Q: What does DFT (PBE) give for tetragonal CaO<sub>7</sub>Sr<sub>2</sub>Ti<sub>2</sub> (space group I4mm) (+0.75% axial strain in the [001] direction)?
A: The mean transverse strain is -0.191 %.

Task: estimate the DFT (PBEsol) result for rhombohedral GaInO<sub>3</sub> (space group R-3c) (remark: doubtful: it includes the strain energy of another functional's geometry).
Answer: energy of formation -1.71 eV per atom

Q: What does DFT (PBE) give for Si2Ge5C (space group P3m1)?
A: The theoretical band gap is 0.00 eV.

Q: What does DFT (PBEsol) give for monoclinic N<sub>3</sub>NbTa<sub>2</sub> (space group Cm) (ε<sub>biax</sub> = -2% in the (001) plane)?
A: The density of states within about 0.2 eV of the Fermi level is 0.059 states/eV per atom, the energy relative to the unstrained cell is 21.45 meV/atom and the mean in-plane stress, positive in tension is -16.50 GPa.

Task: estimate the HSE06@PBE result for monoclinic AlB<sub>3</sub>N<sub>3</sub>P (space group Cm) (ε<sub>biax</sub> = +3% in the (001) plane).
Answer: theoretical band gap 2.08 eV

Task: estimate the DFT (PBEsol) result for rhombohedral AgCNO (space group R3m).
Answer: density 4.268 g/cm³, mean distance to the nearest neighbour 1.486 Å, lattice constant a 3.644 Å, lattice constant c 15.21 Å and mean distance from the Ag site to its 6 nearest neighbours 2.504 Å

Q: What does DFT (PBE) give for orthorhombic CoHf<sub>3</sub>Hg<sub>2</sub>Y<sub>3</sub> (space group Amm2) (-1.6% axial strain in the [010] direction)?
A: The theoretical band gap is 0.00 eV.

Q: What does rev-vdW-DF2 give for hexagonal GST-147?
A: The lattice constant a is 4.304 Å, the lattice constant c is 23.65 Å, the density is 6.357 g/cm³ and the mean distance to the nearest neighbour is 3.033 Å.
Measurements on GeSb4Te7 (P-3m1) find a = 4.23, c = 23.82 Å (trigonal layered 147 phase, single crystal, 300 K, powder XRD) and a density of 6.503 g/cm³ (trigonal, calculated from lattice parameters).

Task: estimate the LDA (VWN) result for hexagonal FeNbS<sub>2</sub>Se<sub>2</sub> (space group P-6m2).
Answer: density of states within about 0.2 eV of the Fermi level 0.729 states/eV per atom, spin polarisation near the Fermi level -10.12 % and largest spin moment on one atom 1.666 μB

Task: estimate the PBE+U result for orthorhombic EuGaSn (space group Cmcm).
Answer: net moment 0.00 μB per atom

Task: estimate the PET-MAD-S 1.6 (machine-learned potential) result for trigonal AlAsGa<sub>2</sub>P<sub>2</sub> (space group P3m1).
Answer: volume 21.1 Å³ per atom

Task: estimate the rev-vdW-DF2 result for monoclinic ordered WZrSe<sub>0.5</sub>Te<sub>3.5</sub> (space group Pm).
Answer: energy of formation -0.42 eV per atom

Task: estimate the LAK result for orthorhombic Ag<sub>5</sub>Bi<sub>2</sub>Cu (space group Pmm2) (remark: doubtful: it includes the strain energy of another functional's geometry).
Answer: energy of formation 0.19 eV per atom

Q: What does DFT-LDA give for trigonal S<sub>4</sub>VW (space group P-3m1)?
A: The net moment is 0.03 μB per atom.

Task: estimate the DFT (PBE) result for monoclinic CO<sub>6</sub>SiTi (space group P2).
Answer: mean electron mass 2.55 electron masses

Task: estimate the DFT (PBEsol) result for beta-cristobalite silicon dioxide (space group Fd-3m) (+1.2% axial strain in the [111] direction).
Answer: lowest optical phonon at the zone centre (negative if imaginary) -89.05 cm⁻¹

Q: What does DFT (PBEsol) give for monoclinic Hf<sub>2</sub>N<sub>6</sub>NbTi<sub>3</sub> (space group Cm)?
A: The volume is 10.3 Å³ per atom.

Q: What does rev-vdW-DF2 give for orthorhombic AlB<sub>5</sub>N<sub>6</sub> (space group Amm2) (pressurized to 4 GPa)?
A: The longest distance from B to its first shell of neighbours is 1.540 Å and the change in volume is -8.036 %.

Task: estimate the MACE-MPA-0 (machine-learned potential) result for rhombohedral ordered In<sub>0.5</sub>Al<sub>0.5</sub>P<sub>0.5</sub>As<sub>0.5</sub> (space group R3m).
Answer: energy of formation -0.38 eV per atom

Task: estimate the DFT (PBE) result for orthorhombic Ni<sub>3</sub>Pb<sub>2</sub>Zn<sub>3</sub> (space group Pmm2).
Answer: density of states within about 0.2 eV of the Fermi level 0.574 states/eV per atom

Q: What does DFT-LDA give for 2H-SiC (space group P63mc) (started as wurtzite)?
A: The theoretical band gap is 2.17 eV.
When it is measured, the band gap is 3.2 eV (2H).

Q: What does DFT (PBEsol) give for In2ScGa2AlN6 (space group Cm) (-0.5% uniaxial strain along [001])?
A: The volume is 12.9 Å³ per atom.

Q: What does DFT-LDA give for orthorhombic ordered TiSi<sub>0.5</sub>Ge<sub>0.5</sub> (space group Pmma) (+4.5% (100) biaxial strain, out-of-plane dimension fixed)?
A: The density of states within about 0.2 eV of the Fermi level is 0.442 states/eV per atom, the energy relative to the unstrained cell is 44.25 meV/atom and the mean in-plane stress, positive in tension is 8.878 GPa.

Task: estimate the HSE06 hybrid DFT result for rhombohedral BiSSbTe<sub>2</sub> (space group R3m).
Answer: theoretical band gap 0.83 eV

Q: What does DFT (PBE) give for trigonal ordered In<sub>0.5</sub>Ga<sub>0.5</sub>P<sub>0.5</sub>Sb<sub>0.5</sub> (space group P3m1) (ε<sub>biax</sub> = -0.5% in the (0001) plane)?
A: The volume is 27.9 Å³ per atom.

Q: What does PBE+D3(BJ) give for hexagonal indium(III) nitride (ε<sub>biax</sub> = -1.5% in the (10-10) plane)?
A: The volume is 15.5 Å³ per atom.
When unstrained InN (P63mc) is measured, the volume is 15.39 Å³/atom (diffraction).

Q: What does PET-OMAD-S (machine-learned potential) give for monoclinic Mg<sub>6</sub>S<sub>3</sub>Se<sub>2</sub>Te (space group Cm)?
A: The lowest optical phonon at the zone centre (negative if imaginary) is 40.18 cm⁻¹.

Task: estimate the GFN1-xTB (tight binding) result for rhombohedral B<sub>3</sub>P<sub>4</sub>Sc (space group R3m) (pressurized to 3 GPa).
Answer: volume 13.4 Å³ per atom

Task: estimate the PBE+U result for Sr3CoPtO6 (space group Cc).
Answer: lattice constant a 9.421 Å, lattice constant b 9.695 Å, lattice constant c 6.744 Å and β of the conventional cell 92.20 °

Task: estimate the HSE06@PBE result for cubic zirconium dioxide (space group Fm-3m) (pressurized to 10 GPa).
Answer: theoretical smallest direct gap 5.759 eV
Experiment gives ZrO2 (monoclinic, P21/c) at ambient pressure a smallest direct gap of 5.3 eV (electron energy loss spectroscopy).

Q: What does HSE06@PBE give for nitratine (NaNO3) (space group R-3c) (+1.5% biaxial strain in the (11-20) plane)?
A: The theoretical smallest direct gap is 5.388 eV.

Task: estimate the DFT (PBE) result for tetragonal FeMn<sub>2</sub>Pd (space group P4/mmm).
Answer: net moment 1.97 μB per atom